formula & space group & case & method & average volume per atom [Å³/atom] & lab value \\
\hline
PbSn3O4H6 & Fm-3m, #225 & at 12 GPa & LDA & 10 & - \\
SiGe & P3m1 & - & PET-OMat-S (machine-learned potential) & 22 & - \\
β-Co & - & - & PBEsol & 11 & volume 11.13 Å³/atom (291 K, diffraction) \\
Nb & - & at 4 GPa & PBEsol & 17 & Nb (Im-3m) at ambient pressure: volume 18.56 Å³/atom (diffraction) \\
Sn2GeC & P-4m2, #115 & at 4 GPa & PET-OMat-S (machine-learned potential) & 22 & - \\
Pb2CGe & Cm, #8 & - & PBEsol & 24 & - \\
PtPdSi2 & Pmn21 & +2% biaxial strain in the (010) plane & PET-OMAD-S (machine-learned potential) & 15 & - \\
Zn10SSe8Te & Cm, #8 & -2% biaxial strain in the (001) plane & PBE+D3(BJ) & 22 & - \\
TiNbN2 & C2/m, #12 & - & LDA & 10 & - \\
Co2NiSi6 & Fmmm, #69 & - & MACE-MPA-0 (machine-learned potential) & 13 & - \\
SiS2 & P42/nmc, #137 & - & PBE+D3(BJ) & 20 & SiS2 (I-42d): volume 21.34 Å³/atom (diffraction) \\
B1 ScSb & - & -1% uniaxial strain along [001] & SevenNet-0 (machine-learned potential) & 26 & unstrained ScSb (Fm-3m): volume 25.14 Å³/atom (diffraction) \\
BAlSb2 & P3m1 & - & PBE & 24 & - \\
Ge5C3 & P3m1 & at 8 GPa & GFN1-xTB (tight binding) & 15 & - \\
Ti2VCu3 & P3m1, #156 & - & LDA & 13 & - \\
SnGe3O8 & C2/m, #12 & +1% biaxial strain in the (001) plane & PBE & 11 & - \\